{"compound": "monoclinic TaMg2N3(010)", "space_group": "C2/m, No. 12", "system": "4.6 Å thin film", "method": "HSE06", "calculated smallest direct gap [eV]": 0.428}
{"compound": "tetragonal ZnMg2N2", "space_group": "I4/mmm, No. 139", "method": "HSE06", "calculated smallest direct gap [eV]": 1.442}
{"compound": "triclinic ordered In0.5Al0.5As0.25Sb0.75(010)", "space_group": "P1, No. 1", "system": "8.8 Å thin film", "method": "HSE06", "calculated smallest direct gap [eV]": 1.744}
{"compound": "Al5P2Sb3", "space_group": "R3m", "system": "(11-20) surface, 6.2 Å film", "method": "HSE06", "calculated smallest direct gap [eV]": 0.674}
{"compound": "monoclinic Sn5MgTe6", "space_group": "C2/m, No. 12", "method": "rSCAN", "calculated smallest direct gap [eV]": 0.520}
{"compound": "monoclinic NbTaSnO6", "space_group": "Cm, No. 8", "method": "HSEsol", "calculated smallest direct gap [eV]": 3.824}
{"compound": "trigonal HgLiRbF6(11-20)", "space_group": "P312, No. 149", "system": "5.4 Å thin film", "method": "HSE12s+SOC", "calculated smallest direct gap [eV]": 1.587}
{"compound": "trirutile Ta2ZnO6(100)", "system": "7.1 Å thin film", "method": "HSE06", "calculated smallest direct gap [eV]": 4.893, "observed": "bulk Ta2ZnO6 (Pbcn): band gap = 4.36 eV"}
{"compound": "tetragonal ordered InP0.4As0.6(100)", "space_group": "I-4m2, No. 119", "system": "4.2 Å thin film", "method": "HSE06", "calculated smallest direct gap [eV]": 2.236, "observed": "InP0.4As0.6 (alloy, F-43m): band gap = 0.79 eV (film, 77 K, photoluminescence)"}
{"compound": "CdAl4As4Se", "space_group": "R3m", "system": "(11-20) surface, 6.1 Å film", "method": "N12-SX", "calculated smallest direct gap [eV]": 1.002}
{"compound": "monoclinic Ti2ScKO6(001)", "space_group": "C2/c, No. 15", "system": "5.9 Å thin film", "method": "WC", "calculated smallest direct gap [eV]": 3.646}
{"compound": "monoclinic Rb2Te5(110)", "space_group": "C2/m, No. 12", "system": "6.7 Å thin film", "method": "sX-LDA", "calculated smallest direct gap [eV]": 1.441}